PtY₂Se₂ [R-3m, #166] by r2SCAN+rVV10 → minimum optical vibrational frequency 61 cm⁻¹, frequency of the highest optical mode at the Γ point (LO–TO splitting included) 234 cm⁻¹
LaFrO₂ [P6₃/mmc, #194] by r2SCAN → theoretical band-gap energy 3.32 eV
AlPdLi₃ [R-3m, #166] by r2SCAN → formation enthalpy -0.39 eV atom⁻¹
potassium metaarsenite [Pbcm, #57] by r2SCAN+rVV10 → formation enthalpy -1.71 eV atom⁻¹
ThScS₃ [Cmcm, #63] by r2SCAN+rVV10 → ρ_calc 5.83 g cm⁻³, decomposition energy (negative if stable) 20 meV/atom, E_coh per atom 6.23 eV atom⁻¹, DOS(E_F) 0.28 per eV per atom
rutile-type zirconium(IV) oxide, temperature: 600 by Boltzmann equation in r2SCAN → r²SCAN-calculated mean κ_ph at 600 K 8.5 W m⁻¹ K⁻¹, κ_lat along the lowest-conductivity axis (T = 600 K, BTE, r²SCAN) 7.40 W m⁻¹ K⁻¹, ratio of κ_L in the most conductive direction to that in the least conductive at 600 K (Boltzmann transport, r²SCAN) 1.46, average phonon linewidth-to-frequency ratio at 600 K from the Boltzmann transport equation with r2SCAN 4.8 %, relative coherence contribution to the lattice thermal conductivity at 600 K (BTE, r2SCAN) 6 %
GaRh₂Mg [Fm-3m, #225] by r2SCAN → r2SCAN resistivity of a square wire of width 8 nm at 300 K 17.9 uOhm cm
stannite ZnCu₂SiTe₄ by r2SCAN, of the electrons alone, at long wavelengths → optical birefringence 0.141, real part of the refractive index 3.336
VCsB₂O₆ [Cc, #9] by r2SCAN → static dielectric constant ε_0 8.0
BaSmO₄B [P-6m2, #187] by r2SCAN → static dielectric constant ε_0 21.8
K2CuSb [Cmcm] by r2SCAN+rVV10 → total magnetic moment per atom 0.00 μB per atom
Mg3NbON3 [Pm-3m] by r2SCAN+rVV10 → mean atomic volume 9.9 Å³ per atom
tetragonal AgCsCl₂ by r2SCAN → static dielectric constant ε_0 7.7
bismuth tungsten oxide [Pca2₁, #29] by r2SCAN → formation enthalpy -1.84 eV atom⁻¹ [experiment: formation enthalpy -1441 kJ/mol, or -1.659 eV/atom (oxide-melt solution calorimetry)]
copper diselenide [Pa-3, #205] by r2SCAN → α²F-weighted log-average phonon energy from r2SCAN 11.4 meV, clean-limit London penetration depth (r2SCAN) 66 nm, clean-limit coherence length (r2SCAN) 178 nm, superconducting gap variation over the Fermi surface (r2SCAN) 28 %, r2SCAN product λ⟨ω²⟩ of EPC constant and mean square phonon frequency 120 meV²
Zn₃Li [P6₃/mmc, #194] by r2SCAN → ρ_calc 6.12 g cm⁻³, E_coh per atom 1.66 eV atom⁻¹, DOS(E_F) 0.223 per eV per atom